Calculated properties

Q: What does DFT (r2SCAN) give for monoclinic CoNi₂B₃ (#12) (at 6 GPa)?
A: The longest B–X distance (X = first-shell neighbor) is 1.803 Å and the volumetric change is -1.964 %.

Task: estimate the LAK result for monoclinic SrPSe₃ (#14) (+1.5% biaxial strain in the (001) plane).
Answer: computed direct band gap 2.700 eV

Q: What does DFT (PBEsol) give for orthorhombic CaCuO₂ (#67) (on the lattice of CaAgO2)?
A: The average nearest-neighbor distance ⟨d_NN⟩ is 2.110 Å and the mean distance between the copper site and the 4 closest atoms is 2.073 Å.

Q: What does r2SCAN+D3(BJ) give for monoclinic TaPt₂Te₆ (#12) (at 3 GPa)?
A: The average volume per atom is 25.1 Å3/atom.

Task: estimate the DFT (LDA) result for Ge9Si (R3m) (remark: doubtful: the gap is so narrow that the bands may be inverted).
Answer: effective mass of electrons 0.02 m0

Q: What does DFT (PBE) give for willemite-II silicon nitride (#220)?
A: The energy relative to the P31c phase is 99.27 meV atom⁻¹.

Task: estimate the SevenNet-0 (machine-learned potential) result for monoclinic Co₃RuSiGe (#6).
Answer: average volume per atom 12.0 Å3/atom

Q: What does PBE+U give for Hg2MnF4 (Pbam)?
A: The a is 7.980 Å, the unit-cell edge length b is 8.877 Å and the unit-cell edge length c is 3.506 Å.

Q: What does DFT (LDA) give for orthorhombic Ta₂NbAl₆ (#21)?
A: The average volume per atom is 16.2 Å3/atom.

Q: What does DFT (PBEsol) give for a 2D form of PbCl₂ (lead(II) chloride) (+0.5% uniaxial strain along a shortest lattice vector)?
A: The average nearest-neighbor distance ⟨d_NN⟩ is 2.895 Å, the thickness d from the bottommost to the topmost atom is 2.986 Å, the minimum first-shell distance around Cl is 2.895 Å and the longest Cl–X distance (X = first-shell neighbor) is 2.898 Å.

Task: estimate the MACE-MPA-0 (machine-learned potential) result for wurtzite CdS (P63mc) (remark: doubtful: it includes the strain energy of another functional's geometry).
Answer: formation energy from the elements -0.64 eV/atom
Experimentally, CdS (P63mc) has a formation enthalpy of -162 kJ/mol (α (hexagonal), 298 K).

Task: estimate the DFT (r2SCAN) result for monoclinic Zr₂Ta₅C₇ (#12).
Answer: electronic density of states near the Fermi level (within about 0.4 eV) 0.279 states/eV per atom

Task: estimate the DFT (PBEsol) result for orthorhombic InBi (indium bismuthide) (#59).
Answer: average volume per atom 29.0 Å3/atom
Experiment gives InBi (P4/nmm) a volume of 29.88 Å³/atom (diffraction).

Task: estimate the DFT (PBEsol) result for orthorhombic Ti₃Al₅ (#47) (+1% biaxial strain in the (010) plane).
Answer: average volume per atom 15.8 Å3/atom

Task: estimate the PET-OMat-S (machine-learned potential) result for AlB2-type WB2 (P6/mmm).
Answer: formation energy from the elements -0.06 eV/atom

Task: estimate the GLLB-SC result for tetragonal HfTi₃O₈ (#121) (remark: doubtful).
Answer: orientationally averaged effective hole mass (harmonic average) 1.986 m0

Task: estimate the DFT (r2SCAN) result for trigonal PtSiCSn (#156) (on the lattice of PbSiCSn) (remark: doubtful: a control may not isolate what it is meant to, or may not be quite as described).
Answer: electronic density of states near the Fermi level (within about 0.4 eV) 0.373 states/eV per atom

Task: estimate the DFT (LDA) result for monoclinic GeSiO₄ (#5) (-1% biaxial strain in the (001) plane).
Answer: computed electronic band gap 4.22 eV

Task: estimate the PET-OMAD-S (machine-learned potential) result for cubic NbNiSi (#216) (at 1.5 GPa).
Answer: lowest zone-center optical phonon frequency (negative if imaginary) 260.8 1/cm

Task: estimate the SevenNet-0 (machine-learned potential) result for NiIn2 (I4/mmm).
Answer: formation energy from the elements -0.08 eV/atom

Q: What does SCAN give for SiP2O7 (P21/c)?
A: The computed direct band gap is 6.040 eV.

Task: estimate the r2SCAN+D3(BJ) result for hexagonal B₄N₃As (#187).
Answer: average volume per atom 11.4 Å3/atom

Task: estimate the HSE06@PBE result for a sheet of As2Se3 (+1.6% uniaxial strain along a shortest lattice vector, other dimensions held).
Answer: computed direct band gap 2.514 eV

Q: What does LAK give for karrooite (magnesium dititanate)?
A: The average volume per atom is 11.6 Å3/atom.
In experiments on it, the volume is 11.37 Å³/atom (diffraction).

Q: What does DFT (PBEsol) give for tetragonal In₄Te (#114)?
A: The formation energy from the elements is 0.00 eV/atom.

Q: What does DFT (PBEsol) give for orthorhombic CuCdSi (#69)?
A: The a is 5.039 Å, the unit-cell edge length b is 8.203 Å, the unit-cell edge length c is 9.151 Å, the ρ_calc is 7.166 g/cm^3 and the average nearest-neighbor distance ⟨d_NN⟩ is 2.595 Å.

Task: estimate the DFT (LDA) result for trigonal Zn₂SSe (#156) (P3m1 order with 12% unlike pairs).
Answer: computed electronic band gap 1.19 eV

Task: estimate the DFT (r2SCAN) result for HfZr3Se8 (C2/m).
Answer: minimum first-shell distance around Zr 2.673 Å and longest Zr–X distance (X = first-shell neighbor) 2.965 Å

Task: estimate the DFT (PBEsol) result for monoclinic CoCu₂Ag (#10).
Answer: electronic density of states near the Fermi level (within about 0.2 eV) 0.862 states/eV per atom, mean Fermi speed 2.898 10⁵ m/s, near-E_F spin polarization -64.05 % and maximum spin magnetic moment on a single atom 1.606 μB

Task: estimate the DFT (PBE) result for 6H-perovskite NaBa₃Ru₂O₉ (remark: not the ground state).
Answer: average volume per atom 14.8 Å3/atom
When it is measured, the volume is 14.40 Å³/atom (293 K, diffraction).

Task: estimate the DFT (PBE) result for monoclinic MnNiSb₆ (#12).
Answer: average volume per atom 24.8 Å3/atom

Task: estimate the PW91 result for rhombohedral YAlO₃ (yttrium orthoaluminate) (#167).
Answer: average volume per atom 10.4 Å3/atom
When YAlO3 (P63/mmc) is measured, the volume is 12.34 Å³/atom (diffraction).